Computed values

With DFT (LDA), we obtain for CsCl-type VRu a cell volume per atom of 12.9 Å3/atom. As measured, it has a volume of 13.37 Å³/atom (diffraction).
With DFT-PBEsol, we obtain for Na2HgO2 [I4/mmm] a cell volume per atom of 15.4 Å3/atom. In the lab, Na2HgO2 (I4/mmm) shows a volume of 15.58 Å³/atom (diffraction).
Calculations on trigonal SiGe [P-3m1] (+2.4% uniaxial strain along [0001]) with Tersoff (force field) yield a cell volume per atom of 21.6 Å3/atom.
With DFT (r2SCAN), we obtain for L12 ScGa3 [Pm-3m] (-2.25% biaxial strain in the (111) plane) a cell volume per atom of 16.5 Å3/atom. In experiments on unstrained ScGa3 (Pm-3m), the volume is 17.17 Å³/atom (diffraction).
Calculations on RbN3 [P4/mmm] (at 8 GPa) with DFT (LDA) yield a cell volume per atom of 14.7 Å3/atom.
Calculations on tetragonal GaBP<sub>2</sub> [P-4m2] with r2SCAN+D3(BJ) yield a cell volume per atom of 15.7 Å3/atom.
Calculations on cassiterite (SnO<sub>2</sub>) with PET-MAD-S 1.6+D3(BJ) (machine-learned potential) yield a cell volume per atom of 12.0 Å3/atom. When it is measured, the volume is 11.91 Å³/atom (diffraction).
Calculations on rock-salt MgO (-1.6% uniaxial strain along [001]) with DFT-PBEsol yield a cell volume per atom of 9.2 Å3/atom. When unstrained MgO (Fm-3m) is measured, the volume is 9.44 Å³/atom (diffraction).
With DFT (LDA), we obtain for MoAs [I41md] a cell volume per atom of 15.6 Å3/atom.
Calculations on hexagonal RuMo [P-6m2] with DFT (LDA) yield a cell volume per atom of 14.0 Å3/atom.
Calculations on hexagonal ZnS (+2.4% uniaxial strain along [0001]) with SevenNet-0 (machine-learned potential) yield a cell volume per atom of 20.5 Å3/atom. As measured, unstrained ZnS (P63mc) has a volume of 19.81 Å³/atom (diffraction).
Calculations on LiO3Br [R3m] with LAK yield a cell volume per atom of 16.0 Å3/atom.